DFT results

Within AFQMC on cohesion (with the RPA's size correction), K2Te (Fm-3m) is found to have an auxiliary-field QMC cohesive energy E_coh of 2.55 eV atom⁻¹ and a correlation fraction of the cohesive energy (E_coh^corr/E_coh) of 32 %. When it is measured, the cohesive energy is 2.52 eV per atom (heats of formation).

Within r²SCAN+rVV10, orthorhombic RuLuGe (Pnma) is found to have an E_form of -0.78 eV atom⁻¹.

L12 AlFe3 (Pm-3m) was studied in r2SCAN, where its E_form equals -0.17 eV atom⁻¹. Experimentally, AlFe3 (Fm-3m) has a formation enthalpy of -78 kJ/mol (assessed experimental data).

monoclinic C2Cl4F2 (C2/m) was studied in rev-vdW-DF2, where its E_form equals -0.73 eV atom⁻¹.

rhombohedral SrSiF6 (R-3m) was studied in HSE06, where its calculated minimum direct energy gap equals 10.07 eV.

cubic HfOS (P2_13) was studied in r2SCAN, where its B_0 equals 151 GPa.

orthorhombic SnVNb2H (Ama2) was studied in r2SCAN, where its max. atomic moment equals 0.70 μ_B, its net magnetization equals 0.00 T, its magnitude of the spin polarisation P at the Fermi energy equals 0.00 % and its energy gain of the FM state over the most stable alternative spin configuration equals -14 meV per magnetic atom.

MoNiSi (Pnma) was studied in r2SCAN, where its net magnetic moment μ equals 0.00 μ_B/atom.

full-Heusler GaMnCo2 (u: 3.0, double counting: fixed, bands: r2scan, kelvin: 600) was studied in r²SCAN+DMFT at 600 K with U = 3 eV and a fixed double counting, where its percentage of magnetic-ion-derived states at the poorer edge of the DMFT gap E_g, reported as 0 if E_g is zero or set by a wide band equals 0.00 %.

Co2Si3 (Pcca) was studied in PBEsol+DMFT at 600 K with a fixed double counting, paramagnetic, where its E_g (DMFT, paramagnetic) equals 0.0 eV, its effective mass enhancement from dynamical mean-field theory equals 1.22, its Sommerfeld coefficient γ per formula unit from DMFT equals 6.9 mJ/(mol K²), its max. local √⟨m_z²⟩ (DMFT) equals 1.32 μ_B and its largest long-lived local moment of the paramagnet along a single axis from dynamical mean-field theory equals 0.10 μ_B.

Within r2SCAN, a (100) slab of orthorhombic AlMn5 (Cmmm) is found to have an electron work function of 4.34 eV.

B2 ScAl (Pm-3m) was studied in the RPA on the volume (on r²SCAN's orbitals), where its RPA equilibrium volume equals 19.10 Å3/atom.

Within r²SCAN+DMFT at 600 K, paramagnetic, Al2Ti7O15 (C2/m) is found to have a max. local √⟨m_z²⟩ (DMFT) of 1.31 μ_B, a largest long-lived local moment of the paramagnet along a single axis from dynamical mean-field theory of 0.54 μ_B and an E_g (DMFT, paramagnetic) of 0.0 eV.

Within AMSET (on r²SCAN's bands), tetragonal SmHO (P4/nmm) (light: 405, lifetime: 1, gap: HSE06, bands: semilocal) is found to have an electron mobility in the cell of 137.0 cm²/Vs and a hole drift mobility in the PV cell of 106.3 cm²/Vs.

Within r²SCAN+rVV10, a (301) slab of tetragonal SnSrLi2Te4 (I-42m) (remark: perhaps lowered by a distortion) is found to have a surface energy σ of 0.49 J/m^2.

Within revTPSS, YNi2In (Pmma) is found to have a net magnetic moment μ of 0.00 μ_B/atom.

monoclinic NiFeSb4 (P2/m) was studied in PBEsol+DMFT at 600 K with a fixed double counting, where its percentage of magnetic-ion-derived states at the poorer edge of the DMFT gap E_g, reported as 0 if E_g is zero or set by a wide band equals 0.00 %.

Within r2SCAN, pseudobrookite Ti2MgO5 is found to have an α_V/3 at room temperature (r2SCAN, full QHA) of 7.4 ppm/K and an absolute ratio of negative- to positive-Grüneisen mode contributions to thermal expansion at room temperature, calculated with r²SCAN of 5 %. Experiment gives it a linear thermal expansion coefficient of 10.2 10⁻⁶/K (pseudobrookite, 298 to 873 K, in situ neutron powder diffraction).

Hg3In2S6 (R3) was studied in r²SCAN+rVV10, where its net magnetic moment μ equals 0.00 μ_B/atom.

cubic Sr3B2N4 (Pm-3m) was studied in r2SCAN, where its ρ equals 3.81 g cm⁻³, its ΔE vs. competing phases equals 7 meV/atom and its cohesion energy equals 5.38 eV atom⁻¹. Experiment gives Sr3B2N4 (α, cubic, Im-3m) a density of 3.8 g/cm³ (calculated from X-ray cell).

monoclinic BaSF (C2/m) was studied in diffusion Monte Carlo on cohesion (with LDA's fixed nodes), where its DMC cohesive energy equals 4.91 eV atom⁻¹.

Within r2SCAN, hexagonal Ni2LaH6 (P6/mmm) is found to have a B_0 of 101 GPa.

cubic AuMoTi2 (Fm-3m) was studied in r2SCAN, where its elastic shear modulus equals 65 GPa and its elastic modulus (E) equals 174 GPa.

A (10-11) slab of trigonal AgLiI2 (P3m1) was studied in r2SCAN, where its surface energy σ equals 0.17 J/m^2.

cubic ordered Ta0.5Nb0.5Tc (Fm-3m) was studied in the RPA on a reaction (on r²SCAN's orbitals, with some energies from r²SCAN) (remark: from its rivals), where its exothermicity of N2 uptake (RPA) equals 3.23 eV per molecule.

The (20-1) surface of Ba2AgAu2 (C2/m) was studied in r2SCAN, where its surface energy σ equals 0.44 J/m^2.

Within r2SCAN, orthorhombic RhCrCuSe4 (Imma) is found to have a net magnetic moment μ of 0.34 μ_B/atom. Experiment gives RhCrCuSe4 (spinel, Fd-3m) a saturation moment per atom of 0.314 μB (4.5 K).

Within r²SCAN+U, Li3Fe(BO3)2 (P21/c) is found to have a net magnetic moment μ of 0.00 μ_B/atom.

Within r2SCAN, a (101) slab of tetragonal AuRh3Mg4 (I4/mmm) is found to have a surface energy σ of 1.68 J/m^2.

Within r²SCAN+DMFT at 600 K with a fixed double counting, paramagnetic, triclinic Ti2CrO5 (P-1) (double counting: fixed, bands: r2scan, kelvin: 600) is found to have an E_g (DMFT, paramagnetic) of 0.0 eV, a largest long-lived local moment of the paramagnet along a single axis from dynamical mean-field theory of 2.88 μ_B and a max. local √⟨m_z²⟩ (DMFT) of 3.04 μ_B.

Zn2TiON2 (Cmc21) was studied in HSE06, where its calculated minimum direct energy gap equals 3.37 eV.

rhombohedral Ga2Se3 (R-3c) was studied in r2SCAN, where its B_0 equals 75 GPa. Experiment gives Ga2Se3 (Cc) a bulk modulus of 51 GPa (powder, high-pressure X-ray diffraction).